Compound, Symmetry, Case, Functional, Result, experimental value
TiW2Tc, "Pmma, orthorhombic", spin-orbit: if heavy, "the Boltzmann equation for a metal (on r2SCAN's electron-phonon coupling, with PBEsol's spin-orbit correction)", "phonon-limited resistivity at 300 K in r2SCAN, with any correction for spin-orbit coupling 7.42 μΩ cm; phonon-limited resistivity at 300 K along the best direction in r2SCAN, with any correction for spin-orbit coupling 6.48 μΩ cm; ratio of the highest to the lowest resistivity by direction in r2SCAN, with any correction for spin-orbit coupling 1.56; mean free path of electrons at 300 K in r2SCAN, with any correction for spin-orbit coupling 16.9 nm; Drude lifetime of the electrons at 300 K in r2SCAN, with any correction for spin-orbit coupling 21.1 fs; resistivity at 300 K of a square wire 8 nm wide in r2SCAN, with any correction for spin-orbit coupling 18.6 μΩ cm", -
ScNbO4, I41md, -, DD-RSH-CAM with spin-orbit coupling, computed band gap 5.06 eV, "ScNbO4 (monoclinic wolframite-type, P2/c): band gap = 4.8 eV (powder, UV-vis diffuse reflectance)"
SnS, "P4/nmm, tetragonal", -, optB86b-vdW, computed band gap 0.27 eV, SnS (Pnma): band gap = 1.1 eV
AlBO3, Cc, -, HSE06, computed least direct gap 7.62 eV, -
Ba6ZrO8, "Fm-3m, cubic", -, r2SCAN, shear modulus 41 GPa; Young's modulus 106 GPa, -
BiCu4Ti2TaO12, P1, -, r2SCAN+U, largest atomic moment 0.74 μB; magnetisation 0.00 T; lead of parallel spins over the best other order -2 meV per magnetic atom, -
spinel MgMn2O4, "I41/amd, tetragonal", -, r2SCAN+U, shear modulus 61 GPa; Young's modulus 161 GPa, -
Li17Mg5Pd7Ge7Te4, R3m, -, r2SCAN+rVV10, shear modulus 29 GPa; Young's modulus 75 GPa, -